TaPd2Ni (P4/mmm, no. 123), -3.6% biaxial strain in the (001) plane, other dimensions held by r2SCAN+rVV10 → net moment 0.17 μB per atom
Hf3Co3Ni3In2Ga (Imm2, no. 44) by r2SCAN → net moment 0.49 μB per atom
RhNi2Sn (P4/mmm, no. 123) by r2SCAN → net moment 0.26 μB per atom
manganese aluminum boride MAB phase by r2SCAN+rVV10 → net moment 0.19 μB per atom
Co2NiAl (P4/mmm), at 3 GPa by BEEF-vdW → net moment 0.72 μB per atom
MoF3 (molybdenum trifluoride) (R-3c, no. 167) by r2SCAN+rVV10 (remark: not the ground state; doubtful: it relaxed to a cell whose proportions differ from the given one's by over 8%) → net moment 0.75 μB per atom
Ni4Au (R-3m, no. 166) by LDA → net moment 0.45 μB per atom
D019 Mn3Ge by PBEsol → net moment 1.10 μB per atom [lab value: Mn3Ge (D0_22, I4/mmm): saturation moment per atom = 0.23 μB (298 K, composition Mn3.4Ge)]
TaCo3S4 (P-43m, no. 215) by r2SCAN (remark: not the ground state) → net moment 0.75 μB per atom
NaCrTiS4 (Cm, no. 8), at 2.5 GPa by HSE06 → net moment 0.43 μB per atom
L12 MnNi3, -2% uniaxial strain along [001] by TM → net moment 1.28 μB per atom [lab value: unstrained MnNi3 (Cu3Au type, Pm-3m): saturation moment per atom = 1.1 μB (0 K, ordered)]
Nd3SiN (Pm-3m) by HISS (remark: doubtful: the cells may be in different spin or electronic states, so their differences needn't come from the stated change) → net moment 2.03 μB per atom
Cu3Au-type CrPt3, +1.5% biaxial strain in the (001) plane by LAK → net moment 0.85 μB per atom [lab value: unstrained Cr0.25Pt0.75 (Pm-3m): saturation moment per atom = 0.63 μB (spontaneous magnetization)]
MgMn3STe3 (Amm2, no. 38) by HSE06 (remark: not the ground state) → net moment 1.88 μB per atom
MoCuAl2 (P4/mmm, no. 123) by SCAN → net moment 0.15 μB per atom
SrRuO3 (SRO) (I4/mcm, no. 140), +1% uniaxial strain along [001] by r2SCAN → net moment 0.40 μB per atom [lab value: unstrained SrRuO3 (GdFeO3-type orthorhombic perovskite, Pnma): saturation moment per atom = 0.32 μB (approximate)]